Calculated properties

formula & space group & system & functional & remark & result & experiment \\
\hline
AcGaF6 & R-3m, no. 166 & neutral interstitial O, 24-atom cell & revPBE0 & - & computed largest Eg near the Fermi energy 5.444 eV; computed HOMO-LUMO energy gap ΔEHL 5.444 eV; total magnetic moment per cell 2 μB; largest single-site spin moment (m_max) 1.639 μB & - \\
Rb2PbTe2 & Ibam, no. 72 & In-for-Pb substitution, 1 in 6 & r²SCAN & - & computed largest Eg near the Fermi energy 0.727 eV; computed HOMO-LUMO energy gap ΔEHL 0.273 eV & - \\
paratellurite (tellurium(IV) oxide) & - & Li-for-Te substitution, 12.5% Li & GGA-PBEsol & doubtful & computed largest Eg near the Fermi energy 0.396 eV & undoped TeO2 (α, P41212): optical gap 3.75 eV \\
Ge3Si11 & Cm & neutral Si-on-Ge antisite (site 3 of 3), 28-atom cell & evGW0@PBEsol & - & computed largest Eg near the Fermi energy 0.896 eV; computed HOMO-LUMO energy gap ΔEHL 0.896 eV & - \\
rhombohedral potassium metaniobate & R3m, no. 160 & - & HSE06 & doubtful: two programs disagree under PBEsol & computed largest Eg near the Fermi energy 3.816 eV; computed HOMO-LUMO energy gap ΔEHL 3.816 eV & - \\
monoclinic BaCO3 & P21/m & - & GGA-PBEsol & - & computed largest Eg near the Fermi energy 4.447 eV; computed HOMO-LUMO energy gap ΔEHL 4.447 eV & - \\
Cd2ZnO3 & Imm2, no. 44 & Sb-for-Cd substitution, 1 in 10 & r²SCAN & - & computed largest Eg near the Fermi energy 0.912 eV; computed HOMO-LUMO energy gap ΔEHL 0.000 eV & - \\
chalcopyrite CuGaS2 & I-42d & Fe substituting for Cu, 1 in 8 & r²SCAN & - & computed largest Eg near the Fermi energy 0.424 eV; computed HOMO-LUMO energy gap ΔEHL 0.424 eV & CuGaS2 (I-42d): band gap 2.53 eV (with an exciton binding energy of 29 meV added, extrapolated to 0 K, by photoluminescence, on a single crystal) \\